First-principles data

At the a learned potential, on a structure that the potential relaxed and DFT didn't level, Cs2Al9Te4Br21 in Cm shows a volume of the MLFF-optimized structure without DFT optimization of 36.29 Å³/atom, a MLIP formation energy (MLIP-relaxed structure, no DFT relaxation) of -1.252 eV/atom and an energy relative to competing phases from a machine-learning potential, on a geometry optimized with the potential but not with DFT of 50 meV per atom.
At the r2SCAN+U level, Li<sub>3</sub>NiFe<sub>2</sub>F<sub>12</sub> in I4<sub>1</sub>md, tetragonal shows a transport spin polarization for the optimal current direction of 0.0 %, a largest altermagnetic band splitting of 0.00 eV, an average AM spin splitting of 0.000 eV and an E(lowest non-altermagnetic order) − E(lowest altermagnetic order) of -2.8 meV per magnetic atom.
At the r2SCAN+U level, MnO2 in C2/m shows an atomic volume of 14.9 Å³/atom. In experiments on MnO2 (P42/mnm), the volume is 9.25 Å³/atom (diffraction).
According to r2SCAN+rVV10, Ca2FeO3Br in I4mm has a maximum magnetic moment on an individual atom of 3.53 μ_B, a magnetization of 0.00 T and an energetic preference for ferromagnetism over the lowest-lying alternative ordering of -301.6 meV per magnetic atom.
At the an optimally tuned hybrid (PBE-based) level, Cs<sub>2</sub>MgBrCl<sub>3</sub> in Pnma, orthorhombic shows a SR exact-exchange weight from optimal tuning of 51.4 % and a Wannier spread Ω of the orbital used for tuning of 2.31 Å².
According to r2SCAN+rVV10, Li<sub>2</sub>MgSiSe<sub>4</sub> in Pna2<sub>1</sub>, orthorhombic has a net magnetization of 0.00 μB per atom.
According to HSE, PbAlB<sub>2</sub>O<sub>5</sub>F in Pmn2<sub>1</sub>, orthorhombic has a calculated band-gap energy of 4.24 eV.
At the r2SCAN+U+rVV10 level, VF<sub>2</sub> in Pbcn, orthorhombic shows a largest altermagnetic band splitting of 0.06 eV, an average AM spin splitting of 0.006 eV and an E(lowest non-altermagnetic order) − E(lowest altermagnetic order) of 0.1 meV per magnetic atom.
At the r²SCAN level, CrNi2B4 in Immm shows an atomic volume of 7.8 Å³/atom.
At the r²SCAN level, BaPtSbF in P4/nmm, tetragonal shows an atomic volume of 23.5 Å³/atom.
At the r²SCAN level, B<sub>2</sub>CN<sub>2</sub> in R3m, rhombohedral shows a net magnetization of 0.00 μB per atom.
At the r²SCAN level, Bi<sub>2</sub>Ga<sub>4</sub>O<sub>9</sub> in Pbam, orthorhombic shows an atomic volume of 13.0 Å³/atom. Experimentally, it has a volume of 12.27 Å³/atom (293 K, diffraction).
According to GW (G0W0@r2SCAN), Rb<sub>2</sub>Ni<sub>3</sub>Se<sub>4</sub> in Fddd, orthorhombic (start: r²SCAN) has a calculated band-gap energy of 1.28 eV.
According to r²SCAN, CoV<sub>2</sub>O<sub>6</sub> in I4/mmm, tetragonal has a maximum magnetic moment on an individual atom of 2.40 μ_B, a magnetization of 0.00 T and an energetic preference for ferromagnetism over the lowest-lying alternative ordering of -30 meV per magnetic atom. Experimentally, CoV2O6 (C2/m) has an ordered moment of 4.77 μB (for Co, including a large orbital part, at 4 K, by neutron diffraction, on a powder). Experimentally, CoV2O6 (P-1) has a saturation moment per atom of 0.3556 μB (single crystal, in a saturating field, magnetisation).
According to r²SCAN, Co<sub>2</sub>Fe<sub>2</sub>As<sub>3</sub>S<sub>5</sub> in P1, triclinic has a net magnetization of 0.08 μB per atom.
According to r2SCAN+rVV10, BaTb<sub>2</sub>NiO<sub>5</sub> in Immm, orthorhombic has an atomic volume of 13.6 Å³/atom. Experimentally, BaTb2NiO5 (Immm) has a volume of 13.90 Å³/atom (diffraction).
According to r2SCAN+D4, Cl<sub>2</sub>O<sub>4</sub> in P2<sub>1</sub>2<sub>1</sub>2<sub>1</sub>, orthorhombic has a net magnetization of 0.00 μB per atom.
At the r²SCAN level, BaCu2O4 in Fmmm shows an atomic volume of 15.7 Å³/atom.
According to r²SCAN, OsSi3P3H in Cmc21 has a net magnetization of 0.00 μB per atom.
At the GGA-PBE level, Li<sub>8</sub>SnAs in P6/mmm, hexagonal shows a volumetric mass density of 2.11 g cm⁻³, a cohesive energy of the solid of 2.26 eV/atom and a density of states at the Fermi level of 0.27 per eV per atom.
At the r2SCAN+rVV10 level, Tl2Sn2S5 in C2/c shows a bulk modulus of 35 GPa.
According to GGA-PBEsol, K<sub>2</sub>Mn<sub>3</sub>S<sub>4</sub> in C222, orthorhombic has a ΔE<sub>f</sub> of -0.89 eV/atom.
According to r2SCAN+D4, Au<sub>3</sub>TeBr in R3m, rhombohedral has a ΔE<sub>f</sub> of 0.07 eV/atom.
At the r²SCAN level, ScAlC in P4/nmm, tetragonal shows a net magnetization of 0.00 μB per atom.